Task: estimate the SevenNet-0 (machine-learned potential) result for orthorhombic Nb1 O8 Ti2 V1 (space group Pmmm, orthorhombic) (remark: without LO-TO splitting).
Answer: highest optical phonon frequency at Γ 693 cm-1

Task: estimate the r2SCAN+rVV10 result for monoclinic ordered Sn₀.₆₂₅Ge₀.₃₇₅O (space group Cm, monoclinic) (remark: doubtful: it includes the strain energy of another functional's geometry).
Answer: E_f -1.2 eV/atom

Experimentally, MoN (phase not stated) has a formation enthalpy of -70 kJ/mol.
Task: estimate the PET-OMat-S (machine-learned potential) result for MoN (space group P63mc).
Answer: E_f -0.3 eV/atom

Q: What does DFT (PBEsol) give for Sr2HfZrO6 (space group Pmm2)?
A: The E_f is -3.4 eV/atom.

Task: estimate the DFT (PBE) result for Ba2InTaO6 (space group P4/mmm).
Answer: calculated energy band gap 0.7 eV

Task: estimate the WC result for Cr2F5 (space group C2/c).
Answer: net magnetization 1.0 μB per atom

Q: What does r2SCAN meta-GGA give for 4H-Ag (space group P63/mmc)?
A: The electronic DOS in a window of about ±0.2 eV centered on the Fermi energy is 0.259 states/eV per atom and the mean Fermi velocity ⟨vF⟩ is 14.36 10⁵ m/s.

Task: estimate the MACE-MPA-0 (machine-learned potential) result for CaSrSn2O6 (space group Fm-3m).
Answer: lowest Γ-point phonon frequency excluding acoustic modes (imaginary reported as negative) -215.0 cm-1

Q: What does DFT (PBE) give for orthorhombic Fe2 Mn1 Pt1 (space group Pmm2, orthorhombic) (+1.5% [010] uniaxial strain)?
A: The electronic DOS in a window of about ±0.2 eV centered on the Fermi energy is 0.786 states/eV per atom, the electron spin polarization in an energy window around EF is -22.86 %, the maximum site-projected spin moment is 3.411 μ_B, the energy relative to the unstrained structure is 0.679 meV/atom and the uniaxial tensile stress (negative in compression) is 1.332 GPa.

Q: What does GFN1-xTB (tight binding) give for Bi2TeSe (space group P3m1) (+0.75% biaxial strain in the (0001) plane)?
A: The mean atomic volume is 29 Å³ per atom.

Q: What does MACE-MPA-0+D3(BJ) (machine-learned potential) give for tetragonal Ag1 Al2 Cu1 Se4 (space group I4̄, tetragonal)?
A: The Hill shear modulus is 18.34 GPa, the Hill-averaged Young's modulus is 50.27 GPa, the stiffness matrix element C11 is 80.99 GPa, the stiffness matrix element C12 is 57.02 GPa, the stiffness matrix element C13 is 57.27 GPa and the stiffness matrix element C33 is 76.82 GPa.

Q: What does DFT (PBE) give for rhombohedral Al1 Co8 Mo3 (space group R3m, rhombohedral)?
A: The ρ_calc is 9.026 g/cm3, the average distance from each atom to its closest neighbor is 2.452 Å, the a-axis lattice constant is 4.677 Å, the unit-cell edge length c is 22.91 Å and the avg. NN distance at the Mo site (16 neighbors) is 2.771 Å.

Task: estimate the DFT (PBEsol) result for hexagonal Bi4 Co6 Li1 (space group P6̄m2, hexagonal) (remark: doubtful).
Answer: mean atomic volume 17 Å³ per atom

Task: estimate the r2SCAN meta-GGA result for trigonal Bi2 Sb1 Te3 (space group P3̄m1, trigonal) (-2.4% biaxial strain in (0001), no Poisson relaxation).
Answer: average distance from each atom to its closest neighbor 3.142 Å, shortest center-to-vertex distance in the Sb coordination polyhedron 3.119 Å and distance from antimony to the furthest atom in its first coordination sphere 3.119 Å

When Si (Fd-3m) is measured, the volume is 20.02 Å³/atom (300 K, diffraction).
Task: estimate the DFT-LDA result for diamond cubic elemental silicon (space group Fd3̄m, cubic).
Answer: mean atomic volume 20 Å³ per atom

Measurements on Pt3Fe (disordered, Fm-3m) find a saturation moment per atom of 1 μB (disordered by plastic deformation, 24.9 at.% Fe).
Q: What does revPBE give for Pt3Fe (space group P4/mmm)?
A: The net magnetization is 0.0 μB per atom.

In experiments on HgCl (I4/mmm), the formation enthalpy is -265 kJ/mol for Hg2Cl2 (298 K).
Task: estimate the r2SCAN+D3(BJ) result for calomel (dimercury dichloride).
Answer: E_f -0.7 eV/atom

Q: What does EAM (force field) give for tetragonal Co1 Ni2 Pd1 (space group I4/mmm, tetragonal)?
A: The lowest Γ-point phonon frequency excluding acoustic modes (imaginary reported as negative) is 156.8 cm-1.

Task: estimate the DFT (PBE) result for monoclinic Al2 Fe1 Ni2 Zn1 (space group Pm, monoclinic) (+2% [001] uniaxial strain).
Answer: net magnetization 0.1 μB per atom

In experiments on Cs6OCl4 (R-3c), a = 13.247, c = 16.58 Å (diffraction).
Q: What does DFT (PBE) give for Cs6OCl4 (space group R-3c)?
A: The a-axis lattice constant is 13.58 Å, the unit-cell edge length c is 16.95 Å, the ρ_calc is 3.516 g/cm3, the average distance from each atom to its closest neighbor is 3.135 Å, the shortest center-to-vertex distance in the Cl coordination polyhedron is 3.474 Å and the distance from chlorine to the furthest atom in its first coordination sphere is 3.905 Å.

Q: What does DFT (PBE) give for orthorhombic Hg1 Pb1 S1 Se1 (space group Pmm2, orthorhombic)?
A: The calculated energy band gap is 0.3 eV.

Q: What does r2SCAN+D3(BJ) give for 2H-WSSe (space group P6₃mc, hexagonal) (+2% biaxial strain in (0001), no Poisson relaxation)?
A: The lowest Γ-point phonon frequency excluding acoustic modes (imaginary reported as negative) is 22.30 cm-1.

Q: What does DFT (PBE) give for KInS2 (space group R-3m) (on the lattice of KLuS2)?
A: The static dielectric constant is 15.

Q: What does PET-OMat-S (machine-learned potential) give for hexagonal As1 F1 Hg2 (space group P6̄m2, hexagonal) ((0001) plane strained biaxially by +1.5%)?
A: The mean atomic volume is 25 Å³ per atom.